{"compound": "Mg2YCo2", "space_group": "I4/mmm", "method": "AM05", "net spin moment [Bohr magnetons per atom]": 0.10}
{"compound": "Gd2Ni2GeSi", "space_group": "P-6m2", "method": "DFT (PBEsol)", "net spin moment [Bohr magnetons per atom]": 2.38}
{"compound": "Zr3MnO", "space_group": "Pm-3m", "method": "PBEsol+U", "net spin moment [Bohr magnetons per atom]": 0.74}
{"compound": "VAuAl", "space_group": "P63/mmc", "method": "r2SCAN-L", "remark": "not the ground state", "net spin moment [Bohr magnetons per atom]": 0.84}
{"compound": "O (oxygen)", "space_group": "P42/mnm", "method": "DFT-LDA", "net spin moment [Bohr magnetons per atom]": 0.97}
{"compound": "MnTe (manganese monotelluride)", "space_group": "Cmc21", "method": "r2SCANh", "net spin moment [Bohr magnetons per atom]": 0.00}
{"compound": "L21 VCo2Al", "method": "r2SCAN meta-GGA", "net spin moment [Bohr magnetons per atom]": 0.50, "experiment": "saturation moment per atom 0.4875 μB"}
{"compound": "Mn3Fe2", "space_group": "P4/mmm", "method": "OFR2", "remark": "doubtful", "net spin moment [Bohr magnetons per atom]": 1.42}
{"compound": "GdTeSe2O", "space_group": "P4/nmm", "system": "shear strain of +1.2% between the [100] and [001] directions", "method": "PBEsol+SOC", "net spin moment [Bohr magnetons per atom]": 1.39}
{"compound": "MnSbO2I", "space_group": "P21/m", "method": "r2SCAN0", "remark": "not the ground state", "net spin moment [Bohr magnetons per atom]": 1.00}
{"compound": "Na2CrOCl5", "space_group": "Cm", "method": "r2SCAN meta-GGA", "net spin moment [Bohr magnetons per atom]": 0.11}
{"compound": "TaCo3", "space_group": "I4/mmm", "method": "r2SCAN meta-GGA", "net spin moment [Bohr magnetons per atom]": 0.74}